Computed values

## trigonal HfSn4S4Se6 [P3m1], +2% biaxial strain in the (0001) plane, other dimensions held
HSE06+D3(BJ) results
computed band gap: 1.38 eV

## orthorhombic Ag2Zn5Al [Pbam], +1% biaxial strain in the (010) plane
DFT (r2SCAN) results
distance from Zn to its farthest first-shell neighbor: 2.871 Å
out-of-plane strain ε⊥ for the (010) orientation: -1.083 %

## orthorhombic Ce2MnCuSi4 [Amm2]
MS-B86bl results
magnetic moment per atom: 0.27 Bohr magnetons per atom

## orthorhombic Ca3SnF2 [Cmcm], at 1.5 GPa
hybrid DFT (HSE06) results
remark: doubtful
hole eff. mass (directional harmonic avg.): 0.562 m₀

## Ta2S8ICl [C2]
DFT (LDA) results
remark: doubtful: it includes the strain energy of another functional's geometry
formation enthalpy: -0.85 eV/atom

## trigonal HfTiVTe6 [P3m1]
TM results
remark: doubtful: it includes the strain energy of another functional's geometry
formation enthalpy: -0.65 eV/atom

## orthorhombic Mn4Fe2GaSn [Pmmm]
PET-OMat-S (machine-learned potential) results
GH: 50.34 GPa
Hill-averaged Young's modulus: 125.2 GPa
Poisson's ratio from the Hill-averaged bulk and shear moduli: 0.243
longitudinal wave speed cL in a polycrystal: 4.228 km s⁻¹
S-wave velocity of the polycrystalline material: 2.463 km s⁻¹
elastic Debye temperature θD: 345.9 K

## tetragonal KSnTe2 [I4/mcm]
SevenNet-l3i5 (machine-learned potential) results
volume: 35.0 Å³ per atom

## monoclinic K2Al2Se3S [Pm], on the lattice of Rb2Al2Se3S
TPSSh results
computed min. direct gap: 3.853 eV
median of the optical transition energies: 7.391 eV

## trigonal IrNi4Ag [P3m1]
DFT (r2SCAN) results
mass density: 11.73 g cm⁻³
⟨dNN⟩: 2.493 Å
a: 2.634 Å
unit cell dimension c: 12.60 Å
mean distance d_avg of the 12 nearest atoms from the Ni site: 2.565 Å

## monoclinic VSnTeS2Se [Cm], on the lattice of NbSnTeS2Se
hybrid DFT (HSE06) results
computed band gap: 0.00 eV

## monoclinic FeZn6Ga6 [C2/m]
PBEsol+DMFT results
largest screened d-shell local moment in the paramagnetic phase: 0.752 μ_B
max. instantaneous d moment: 1.846 μ_B
quasi-particle mass in units of the bare band mass: 1.416

## tetragonal RbTl2TaSe4 [I-42m]
DFT-PBEsol results
a: 7.800 Å
unit cell dimension c: 8.219 Å
mass density: 6.582 g cm⁻³
⟨dNN⟩: 2.717 Å

## cubic CdSb2 [Pa-3]
DFT-PBEsol results
density of states within about 0.4 eV of the Fermi energy: 0.594 states/eV per atom
relative total energy (I4122 phase taken as zero): 131.1 meV/atom

## monoclinic SrTa2O6 [C2/m], +1.5% biaxial strain in the (100) plane
BEEF-vdW results
volume: 15.6 Å³ per atom
experiment: unstrained SrTa2O6 (Pnma): volume = 13.12 Å³/atom (diffraction)

## Co3Pt [I4/mmm]
mBEEF results
remark: doubtful: it includes the strain energy of another functional's geometry
formation enthalpy: -0.20 eV/atom